PET-OMat-S (machine-learned potential) gives La2Ti2O7 [Cmc21] (-2.25% biaxial strain in the (001) plane) an E(ε) − E(0) of 8.865 meV per atom and an avg. in-plane stress (+ = tension) of -4.847 GPa.
DFT-PBE gives AuMnV2O7 [C2] an average of the 6 shortest interatomic distances from the Mn site of 2.050 Å.
DFT-PBEsol gives CdCuO2 [P3m1] (+2.4% uniaxial strain along [0001]) an average transverse strain of -1.065 %.
DFT-PBE gives NiZnGa4 [C2/m] (-0.75% biaxial strain in the (001) plane) a calculated band gap of 0.0 eV.
DFT-PBEsol predicts that SnSi6Ge7 [R3m] (+2% uniaxial strain along [0001]) has an average volume per atom of 22 Å³/atom.
DFT (LDA) gives Sn5MgO6 [P4mm] (+1.6% biaxial strain in the (001) plane) an average volume per atom of 17 Å³/atom.
DFT-PBE predicts that Cu3NiSb3As5 [Pm] has an average of the 6 shortest interatomic distances from the Cu site of 2.556 Å.
DFT (LDA) gives Zr3Si5C8 [P-4] (+0.5% biaxial strain in the (100) plane) (remark: doubtful: the gap is so narrow that the bands may be inverted) a CBM effective mass of 0.44 m_0.
DFT (LDA) gives ScTaO4 [Pc] a ΔE_f of -3.6 eV atom⁻¹.
TPSS gives Ba2OsAlSe6 [Fm-3m] a near-Fermi-level density of states (DOS, window half-width ≈ 0.2 eV) of 1.032 states/eV per atom.
MACE-MPA-0 (machine-learned potential) predicts that MnFe [P4/mmm] (+0.8% uniaxial strain along [001]) has an E(ε) − E(0) of 0.424 meV per atom and a stress along the uniaxial loading direction (positive for tension) of 1.623 GPa.
PBE+D3(BJ) gives BiInSe2Te [R3m] (remark: without LO-TO splitting) a highest phonon wavenumber at q = 0 (without LO–TO splitting) of 175 cm^-1.
PBEsol+D3 predicts that MgCdSn2O6 [R3] (+1% biaxial strain in the (0001) plane, other dimensions held) has a CBM effective mass of 0.21 m_0.
EAM (force field) predicts that TiTa2Al9 [Fmmm] (+1.5% biaxial strain in the (001) plane, other dimensions held) has a lowest optical phonon frequency at Γ (imaginary shown as negative) of -33.47 cm^-1.
DFT-PBEsol gives B2 OsSi (+1.5% shear strain between [110] and [001]) (remark: doubtful) a near-Fermi-level density of states (DOS, window half-width ≈ 0.2 eV) of 0.145 states/eV per atom.
DFT-PBE gives SiGe [R-3m] (remark: without LO-TO splitting) a highest phonon wavenumber at q = 0 (without LO–TO splitting) of 457 cm^-1. In experiments on Si0.5Ge0.5 (diamond-type random alloy, Fd-3m), the highest zone-centre phonon is 490 cm⁻¹ (film, 300 K, Raman scattering).
PBE0@PBE gives In2SeS [P-6m2] (+0.75% biaxial strain in the (0001) plane) a calculated minimum direct band gap of 1.705 eV.
DFT-PBEsol predicts that Hg2SSe [P3m1] (-2.4% biaxial strain in the (0001) plane) (remark: without LO-TO splitting) has a highest phonon wavenumber at q = 0 (without LO–TO splitting) of 257 cm^-1.
GW (G0W0@PBE) gives Ga2AlAs3 [I-4m2] a calculated band gap of 1.7 eV.
PBE+D3(BJ) predicts that W4Se7Te [P3m1] (+2% biaxial strain in the (0001) plane) has an average volume per atom of 21 Å³/atom.
SevenNet-l3i5+D3(BJ) (machine-learned potential) predicts that In6AlAs4Sb3 [Imm2] (-1% biaxial strain in the (001) plane) has an E(ε) − E(0) of 1.143 meV per atom and an avg. in-plane stress (+ = tension) of -0.606 GPa.
MACE-MPA-0 (machine-learned potential) gives Ni3Ag3Ga2 [Pmmm] a ΔE_f of 0.0 eV atom⁻¹.
DFT-r2SCAN predicts that t-Te (-1% biaxial strain in the (0001) plane) has an average volume per atom of 35 Å³/atom. In the lab, unstrained Te (P3121) shows a volume of 34.00 Å³/atom (diffraction).
rSCAN predicts that NiAs-type MoN [P63/mmc] (+2.25% biaxial strain in the (11-20) plane, other dimensions held) has a near-Fermi-level density of states (DOS, window half-width ≈ 0.2 eV) of 0.504 states/eV per atom and a ⟨v_F⟩ of 6.628 10⁵ m/s.
DFT (LDA) predicts that Ag2CuSn [Pmm2] has an average volume per atom of 16 Å³/atom.
HSE06@PBE predicts that TaNbO5 [Cmcm] (at 2 GPa) has a calculated minimum direct band gap of 3.250 eV.
DFT-PBEsol predicts that PtCo3Ge4 [Pm] has a ΔE_f of -0.4 eV atom⁻¹.
SCAN predicts that tetragonal HfO2 (-1% biaxial strain in the (001) plane) has an E(ε) − E(0) of 4.973 meV per atom and an avg. in-plane stress (+ = tension) of -6.638 GPa.
DFT-PBE gives Sn3HfZr2O9 [Cmmm] a calculated band gap of 1.8 eV.
DFT-PBE gives n = 2 Ruddlesden–Popper Sr3Ti2O7 (+1% biaxial strain in the (001) plane) an average volume per atom of 13 Å³/atom. Experimentally, unstrained Sr3Ti2O7 (I4/mmm) has a volume of 12.92 Å³/atom (diffraction).
LAK gives L12 AuNi3 a magnetic moment per atom of 0.6 Bohr magnetons per atom. In experiments on Ni0.75Au0.25 (alloy, Fm-3m), the saturation moment per atom is 0.32 μB (quenched solid solution, from saturation magnetisation extrapolated to 0 K).
WC gives BiAlO3 [Pmm2] (at 3 GPa) (remark: doubtful) an average volume per atom of 12 Å³/atom.